Computed values

According to HSE06, Sr2Ca2SnSe5 [C2] has a computed smallest direct band-gap energy Eg,dir of 2.37 eV. At the HSE06 level, ZnBe2Cl6 [Ibam] shows a computed smallest direct band-gap energy Eg,dir of 6.76 eV. According to HSE06, hydroromarchite (Sn3O2(OH)2) has a computed smallest direct band-gap energy Eg,dir of 3.03 eV. At the HSE06 level, Rb2PdC2 [P-3m1] shows a computed smallest direct band-gap energy Eg,dir of 2.44 eV. As measured, it has a smallest direct gap of 2.77 eV (powder, diffuse reflectance). According to HSE06, NaLi2Cl3 [Cmc21] has a computed smallest direct band-gap energy Eg,dir of 6.65 eV. At the HSE06 level, Li2CdSnTe4 [I-4] shows a computed smallest direct band-gap energy Eg,dir of 1.96 eV. At the HSE06 level, VReO6 [P4mm] shows a computed smallest direct band-gap energy Eg,dir of 0.74 eV. At the r2SCAN level, NaCaSbTe3 [Imm2] shows a computed smallest direct band-gap energy Eg,dir of 0.30 eV. At the r2SCAN level, 2H-LiTaSe2 [P63/mmc] shows a computed smallest direct band-gap energy Eg,dir of 1.55 eV. According to HSE06, Ga3GeS3 [R-3m] has a computed smallest direct band-gap energy Eg,dir of 0.77 eV. At the HSE06 level, NaAgY2S4 [Imma] shows a computed smallest direct band-gap energy Eg,dir of 3.22 eV. According to HSE06, AgAlH4 [I-4] has a computed smallest direct band-gap energy Eg,dir of 5.21 eV. At the r2SCAN+rVV10 level, Tl2Pb2O3 [I213] shows a computed smallest direct band-gap energy Eg,dir of 2.30 eV. At the HSE06 level, Lu2TeO6 [P42/mnm] shows a computed smallest direct band-gap energy Eg,dir of 4.70 eV, a computed band gap with SOC of 4.70 eV, a ρ_calc of 8.10 g/cm3 and a decomposition energy ΔEd (compound minus competing phases) of 52 meV/atom. At the HSE06 level, SrZnCl4 [I41/a] shows a computed smallest direct band-gap energy Eg,dir of 5.96 eV. At the HSE06 level, ThW2O8 [I-4] shows a computed smallest direct band-gap energy Eg,dir of 5.40 eV. According to HSE06, CsCa(N3)Cl2 [P2/m] has a computed smallest direct band-gap energy Eg,dir of 5.68 eV. At the HSE06 level, Na6H2TeS [P4/mmm] shows a computed smallest direct band-gap energy Eg,dir of 3.50 eV. According to HSE06, AgRhS2 [R-3m] has a computed smallest direct band-gap energy Eg,dir of 2.15 eV. According to HSE06, Rb2Pd3S4 [Fddd] has a computed smallest direct band-gap energy Eg,dir of 2.48 eV, a ρ_calc of 4.48 g/cm3 and a decomposition energy ΔEd (compound minus competing phases) of -82 meV/atom. At the r2SCAN level, LiAlF4 [P21/c] shows a computed smallest direct band-gap energy Eg,dir of 8.80 eV. According to r2SCAN, CdAl2SnP4 [I-42m] has a computed smallest direct band-gap energy Eg,dir of 2.03 eV. At the r2SCAN+rVV10 level, BaP3 [C2/m] shows a computed smallest direct band-gap energy Eg,dir of 0.20 eV. According to HSE06, AgAuAl2Se4 [I-4] has a computed smallest direct band-gap energy Eg,dir of 1.69 eV. According to r2SCAN+rVV10, Na2SnSeCl2 [P4/nmm] has a computed smallest direct band-gap energy Eg,dir of 0.31 eV. At the HSE06 level, kyawthuite (BiSbO4) shows a computed smallest direct band-gap energy Eg,dir of 4.40 eV and a ρ_calc of 8.26 g/cm3. At the r2SCAN+rVV10 level, TaO2(ClO2) [Pc] shows a computed smallest direct band-gap energy Eg,dir of 2.70 eV. At the HSE06 level, BaPbLuTaO6 [R3] shows a computed smallest direct band-gap energy Eg,dir of 5.19 eV. According to HSE06, Hg2Te3O8 [C2/c] has a computed smallest direct band-gap energy Eg,dir of 4.09 eV, a computed band gap with SOC of 3.94 eV, a ρ_calc of 6.25 g/cm3 and a decomposition energy ΔEd (compound minus competing phases) of 23 meV/atom. At the HSE06 level, SbOBr [Pnma] shows a computed smallest direct band-gap energy Eg,dir of 3.50 eV. According to HSE06, RbY2CuS4 [Cmcm] has a computed smallest direct band-gap energy Eg,dir of 2.12 eV. According to HSE06, Cs4BaAs2 [P42/mcm] has a computed smallest direct band-gap energy Eg,dir of 1.09 eV.